Simulation summary

Compound & Symmetry & Case & Theory & Remark & Result & observed \\
\hline
ordered Hf$_{0.75}$Zr$_{0.25}$O$_{2}$ & Amm2 & - & DFT (PBE) & doubtful & hole effective mass m$_{h}$* harmonically averaged over directions 1.270 m₀ & - \\
CoLu$_{4}$Sn$_{8}$ & Pmm2 & - & DFT (PBE) & - & E$_{f}$ -0.4 eV per atom & - \\
In$_{4}$Pd$_{3}$ & I4/mmm & - & DFT-LDA & - & electronic density of states near the Fermi level (within about 0.2 eV) 0.255 states/eV per atom & - \\
CCl$_{12}$Ga$_{7}$ & R-3 & - & DFT (PBE) & - & electronic density of states near the Fermi level (within about 0.4 eV) 0.156 states/eV per atom & - \\
Ag5AuSn2 & Pmm2 & - & r2SCAN meta-GGA & - & E$_{f}$ 0.0 eV per atom & - \\
BiNiO3 & R3c & - & SevenNet-l3i5 (machine-learned potential) & doubtful: it relaxed to a cell whose proportions differ from the given one's by over 8% & elastic modulus C$_{44}$ 57.02 GPa; Poisson's ratio (Voigt–Reuss–Hill average) 0.307; longitudinal wave velocity of the polycrystalline aggregate 4.607 km/s; shear sound speed (polycrystalline) 2.431 km/s; elastic Debye temperature θ$_{D}$ 346.0 K & - \\
antimony sulfobromide & Pnma & - & PBE+D3(BJ) & - & calculated VBM–CBM gap 1.6 eV & band gap 2.2 eV \\
CoTaW$_{2}$ & F-43m & biaxially strained by +2% in the (001) plane & DFT (PBEsol) & not the ground state & magnetic moment 0.4 μ_B/atom & - \\
niobium carbide & P6$_{3}$/mmc & - & DFT (PBE) & doubtful: it includes the strain energy of another functional's geometry & E$_{f}$ -0.5 eV per atom & NbC (cubic, Fm-3m): formation enthalpy -33.6 kcal/mol, or -0.729 eV/atom \\
Hf$_{2}$S$_{4}$Se$_{2}$Zr & - & ultrathin sheet, uniaxial strain of +0.8% parallel to the shortest primitive vector & r2SCAN meta-GGA & - & strain energy 0.571 meV atom⁻¹; uniaxial stress as force per unit width (positive for tension) 0.629 N/m & - \\
ordered HfGe$_{0.5}$Sn$_{0.5}$ & R3m & - & DFT (PBE) & - & E$_{f}$ -0.2 eV per atom & - \\
ordered Cd$_{0.5}$Zn$_{0.5}$S$_{0.5}$Se$_{0.5}$ & Pmc2$_{1}$ & under uniaxial strain of +2.4% in the [010] direction, other dimensions fixed & MACE-MPA-0 (machine-learned potential) & - & strain energy 3.523 meV atom⁻¹; uniaxial stress (+ tensile, − compressive) 1.864 GPa & - \\
TiAlN2 & P3m1 & - & MACE-MPA-0 (machine-learned potential) & without LO-TO splitting & highest-frequency Γ mode without LO–TO splitting 708 1/cm & - \\
Sr2SbTaO6 & I4/m & - & SevenNet-0 (machine-learned potential) & without LO-TO splitting & highest-frequency Γ mode without LO–TO splitting 719 1/cm & - \\
ordered Sn$_{0.625}$Si$_{0.375}$ & Cm & [010]–[001] shear strain: +0.75% & r2SCAN meta-GGA & - & strain energy 0.185 meV atom⁻¹; shear stress 0.274 GPa & - \\
Cs2NaBiBr6 & Fm-3m & - & SCAN & - & mean atomic volume 37 A^3/atom & - \\
HfNbSn$_{2}$Te$_{8}$ & Cm & - & DFT-LDA & doubtful: it includes the strain energy of another functional's geometry & E$_{f}$ -0.3 eV per atom & - \\
hexagonal gallium nitride & - & biaxially strained by +1% in the (0001) plane & DFT (PBEsol) & - & static k value 11 & unstrained GaN (wurtzite, P63mc): static permittivity 9 \\
tin monoxide & - & ultrathin sheet & DFT (PBEsol) & - & IP 5.4 eV & - \\
Ti6GaSn & P-6m2 & - & DFT-LDA & doubtful & electronic density of states near the Fermi level (within about 0.2 eV) 0.842 states/eV per atom & - \\
Mg2PtPb & P63/mmc & at 0.5 GPa & DFT (PBEsol) & - & mean atomic volume 20 A^3/atom & - \\
SrZrO3 & Pm-3m & on the lattice of SrTiO3 & LAK & - & calculated VBM–CBM gap 4.4 eV & - \\
Cl$_{12}$Cs$_{4}$SnTi & P4/mmm & under an applied pressure of 2 GPa & DFT (PBEsol) & - & electron effective mass m* 2.45 m₀ & - \\
MoN$_{3}$W$_{2}$ & P-6m2 & biaxially strained by -1% in the (0001) plane & DFT (PBEsol) & without LO-TO splitting & highest-frequency Γ mode without LO–TO splitting 518 1/cm & - \\